Calculated properties

In experiments on GeO2 (phase not stated), the formation enthalpy is -580 kJ/mol (298 K). We ran MACE-MPA-0+D3(BJ) (machine-learned potential) on α-PbO2-type germanium dioxide (Pbcn) and found that its formation energy is -1.86 eV/atom.
We ran rev-vdW-DF2 on the (001) surface plane of lanthanum niobate (I4₁/a) (d_slab = 11.7 Å) (remark: doubtful: it includes the strain energy of another functional's geometry) and found that its surface energy is 0.90 J/m2.
When Al6N4AsP (Cm) is calculated with MACE-MPA-0 (machine-learned potential), the formation energy is -0.99 eV/atom.
Experiment gives CuAsS (Pnma) a volume of 19.35 Å³/atom (298 K, diffraction). We ran PET-OMAD-S (machine-learned potential) on lautite (CuAsS) and found that its volume is 18.9 Å³/atom.
We ran PBE on AuAlC₂N₄ (C2/m) (remark: doubtful) and found that its hole mass (harmonic mean over directions) is 0.886 m_e.
We ran PBE on the (100) surface of Zr2Ti2NbN5 (C2/m) (9.1 Å film) and found that its computed band gap is 0.00 eV.
We ran r2SCAN on the (110) surface of rock-salt PbSe (Fm-3m) (11.0 Å film) and found that its mean distance to the nearest neighbour is 2.967 Å, its distance between the film's outermost nuclei is 8.580 Å and its shortest distance between two atoms is 2.922 Å.
When CdPb (R3̄m) is calculated with PBEsol, the volume is 26.2 Å³/atom.
We ran PBE on Pt_Ni in FeNi₄ (C2/m) (1 out of 24) and found that its lattice constant a is 7.950 Å, its lattice constant b is 3.562 Å, its lattice constant c is 5.619 Å, its mean distance from the doped site to its 12 nearest neighbours is 2.565 Å and its change in volume per atom is 1.730 %.
In experiments on GaS (P63/mmc), the ionisation energy is 6.5 eV (ultraviolet photoemission in ultrahigh vacuum). When a two-dimensional crystal of gallium(II) sulfide (R3̄m) (1 ML) is calculated with HSE06@PBE, the ionization energy is 6.70 eV.
We ran PBE0@PBE on Sn₂SiHfO₈ (Pmmm) and found that its computed band gap is 4.24 eV.
We ran PBE on the (110) surface plane of B2 MgY (d_slab = 13.4 Å) and found that its density of states within about 0.2 eV of the Fermi level is 1.271 states/eV per atom.
When the (010) surface plane of SnGe₃Se₂Te₂ (Cm) (d_slab = 4.1 Å) is calculated with LDA, the computed band gap is 0.79 eV.
We ran EAM (force field) on the (0001) surface plane of δ-Al₃Ni₂ (d_slab = 14.7 Å) and found that its surface energy is 1.36 J/m2.
When Mn2IrPt (C2/m) is calculated with revPBE (remark: not the ground state), the net magnetic moment is 0.79 μB/atom.
We ran PBE on a (100) film of RuCoGeSi (about 14 Å thick (on the ordered crystal's own axes), with Pb for the outermost Ge) and found that its density of states within about 0.2 eV of the Fermi level is 0.571 states/eV per atom, its spin polarisation near the Fermi level is -6.68 % and its largest spin moment on one atom is 0.636 μB.
We ran PET-MAD-S 1.6+D3(BJ) (machine-learned potential) on Ca4Se3S (Pm-3m) and found that its shear modulus (Hill average) is 36.81 GPa, its Young's modulus (Hill average) is 89.66 GPa, its energy of mixing from CaS and CaSe in the Fm-3m structure is 11.14 meV/atom, its Poisson's ratio (Hill average) is 0.218, its longitudinal speed of sound in a polycrystal is 5.347 km/s and its transverse speed of sound in a polycrystal is 3.212 km/s.
When the (100) surface plane of γ-TiCu (d_slab = 9.4 Å) is calculated with PBE, the computed band gap is 0.00 eV.
When the (112̄0) surface plane of MgZnO₂ (P3m1) (d_slab = 8.2 Å) is calculated with PBEsol, the surface energy is 1.24 J/m2.
We ran PW91 on Li₄TaBiNbVO₁₂ (R3) and found that its mean electron effective mass is 1.67 m_e.
When O3-sodium chromite (R3̄m) is calculated with r2SCAN (remark: not the ground state), the largest spin moment on one atom is 2.894 μB.
We ran PBEsol on the (112̄0) surface plane of lanthanum yttrium oxide (P3m1) (d_slab = 7.6 Å) and found that its ionization energy is 4.23 eV.
When neutral V_Mo (site 3 of 5) in WMo₇N₈ (Cm) (vs. pure elements, 32 atoms/cell) is calculated with SCAN (remark: doubtful: it includes the strain energy of another functional's geometry), the formation energy is 1.16 eV.
When the (101̄0) surface plane of TiNiGa (P6̄2m) (d_slab = 17.4 Å) is calculated with PBEsol, the surface energy is 2.43 J/m2.
When the (112̄0) surface plane of In₃Al₂PAs₄ (R3m) (d_slab = 8.4 Å) is calculated with PBE, the electron affinity is 3.96 eV.
When the (001) surface plane of scheelite-type AgO₄I (d_slab = 11.7 Å) is calculated with r2SCAN, the ionization energy is 7.38 eV.
When Cl_Te (site 1 of 3) in Hf₂ZrSe₃Te₃ (P3m1) (16.7% Cl doping) is calculated with LDA, the density of states within about 0.4 eV of the Fermi level is 0.292 states/eV per atom.
We ran revPBE on a neutral Si-on-Ge antisite in Si3C2Ge (Pmm2) (24-atom cell) and found that its density of states within about 0.4 eV of the Fermi level is 0.127 states/eV per atom.
When Li₉Al₄ (P1̄) is calculated with PBE+D3(BJ) (remark: doubtful: it includes the strain energy of another functional's geometry), the formation energy is -0.17 eV/atom.
We ran PBE on Ga2AlInO6 (R3) (remark: doubtful) and found that its hole mass (harmonic mean over directions) is 1.528 m_e.
When L10 PdAu (P4/mmm) is calculated with PBE+SOC (remark: doubtful), the density of states within about 0.2 eV of the Fermi level is 0.638 states/eV per atom.
We ran HSE06 on SnSi₃Ge₄ (P4̄3m) and found that its computed band gap is 0.80 eV.